Computed values

Calculations on Sc2SnS5 (C2/m, no. 12) with HSE06 yield a theoretical least direct gap of 2.31 eV.
With HSE06, we obtain for Ag2HgSiTeS3 (Cm, no. 8) a theoretical least direct gap of 1.33 eV.
Calculations on LaTaO4 (P2/c, no. 13) with HSE06 yield a theoretical least direct gap of 5.82 eV.
With HSE06, we obtain for LuBeCrO4 (Pnma) a theoretical least direct gap of 4.94 eV and a theoretical band gap with spin-orbit coupling of 4.76 eV.
With HSE06, we obtain for HgSnSe2 (P3m1) a theoretical least direct gap of 0.88 eV.
With r2SCAN+rVV10, we obtain for Tl2HgS2 (P-1, no. 2) a theoretical least direct gap of 1.24 eV.
With HSE06, we obtain for half-Heusler NbCoSn a theoretical least direct gap of 1.68 eV and a theoretical band gap with spin-orbit coupling of 1.41 eV.
With HSE06, we obtain for Ba11InSb2As7 (Iba2, no. 45) a theoretical least direct gap of 1.47 eV.
With HSE06, we obtain for type-I clathrate Sn (Pm-3n) a theoretical least direct gap of 1.31 eV and a density of 4.98 g/cm³. As measured, Sn (white, I41/amd) has a density of 7.304 g/cm³ (293.15 K). As measured, Sn (α, Fd-3m) has a band gap of 0.0 eV (300 K).
With HSE06, we obtain for LiBa2InTe3 (P-3m1, no. 164) a theoretical least direct gap of 1.79 eV and a theoretical band gap with spin-orbit coupling of 1.35 eV.
Calculations on KAuAl2Te3Se (I4_1/acd, no. 142) with HSE06 yield a theoretical least direct gap of 2.37 eV.
With HSE06, we obtain for ZrSnO4 (I4_1md, no. 109) a theoretical least direct gap of 4.05 eV.
Calculations on CsCuZnTiSe4 (Ama2, no. 40) with HSEsol yield a theoretical least direct gap of 2.46 eV, a theoretical band gap with spin-orbit coupling of 2.45 eV, a density of 4.69 g/cm³ and an energy above competing phases of 12 meV/atom.
With HSE06, we obtain for AuS (I4_1/a, no. 88) a theoretical least direct gap of 1.28 eV.
With HSE06, we obtain for K3As4OBr2Cl4F7 (P1) a theoretical least direct gap of 4.94 eV, a theoretical band gap with spin-orbit coupling of 4.88 eV, a density of 2.53 g/cm³ and an energy above competing phases of 25 meV/atom.
With HSE06+D3, we obtain for CrS2 (P6_3/mmc, no. 194) (no spin) a theoretical least direct gap of 1.48 eV and a density of 4.33 g/cm³.
With HSE06, we obtain for CaDy2Ta2WN6 (Cmcm, no. 63) (remark: 4f levels left out) a theoretical least direct gap of 0.90 eV.
Calculations on Mg2Sn2As3P (C2) with HSE06 yield a theoretical least direct gap of 1.49 eV.
With r2SCANh, we obtain for Mg2ZnP2 (P3m1, no. 156) a theoretical least direct gap of 2.38 eV, a density of 3.20 g/cm³ and an energy above competing phases of 16 meV/atom.
With HSE06, we obtain for WRuGe (F-43m) a theoretical least direct gap of 1.21 eV and a density of 11.94 g/cm³.
With HSE06, we obtain for zinc-blende YN a theoretical least direct gap of 3.26 eV, a theoretical band gap with spin-orbit coupling of 3.03 eV, a density of 4.71 g/cm³ and an energy above competing phases of 287 meV/atom. In the lab, YN (Fm-3m) shows a smallest direct gap of 1.45 eV (powder, optical absorption edge), a band gap of 1.5 eV and a density of 5.887 g/cm³ (X-ray).
Calculations on CuSi4O8N2Cl (P2_1/m, no. 11) with HSE06 yield a theoretical least direct gap of 3.37 eV.
With r2SCAN, we obtain for Pb2DyTaO6 (P2_1/c, no. 14) (remark: 4f levels left out) a theoretical least direct gap of 3.34 eV.
Calculations on VRuP (F-43m) with HSE06 yield a theoretical least direct gap of 2.00 eV.
With r2SCAN, we obtain for BPON2 (Cc) a theoretical least direct gap of 5.12 eV.
Calculations on GeSi4As4 (Pa-3, no. 205) with r2SCANh yield a theoretical least direct gap of 1.15 eV, a theoretical band gap with spin-orbit coupling of 1.03 eV, a density of 4.16 g/cm³ and an energy above competing phases of 158 meV/atom.
Calculations on La6AgIn3Se14 (P3, no. 143) with HSE06 yield a theoretical least direct gap of 2.29 eV.
Calculations on Lu2O2(SO4) (C2/c, no. 15) with HSE06 yield a theoretical least direct gap of 7.32 eV.
With HSE06, we obtain for PbHfCl6 (C2/c, no. 15) a theoretical least direct gap of 4.48 eV and a theoretical band gap with spin-orbit coupling of 3.87 eV.
Calculations on Ga2Se5 (P2_12_12, no. 18) with r2SCANh yield a theoretical least direct gap of 1.87 eV, a theoretical band gap with spin-orbit coupling of 1.84 eV, a density of 4.80 g/cm³ and an energy above competing phases of 22 meV/atom.
Calculations on GaAlN2 (Pna2_1, no. 33) with HSE06 yield a theoretical least direct gap of 4.44 eV.
Calculations on HgCl2 (Cmce, no. 64) with HSE06 yield a theoretical least direct gap of 4.39 eV. In the lab, HgCl2 (Pnma) shows a band gap of 4.4 eV.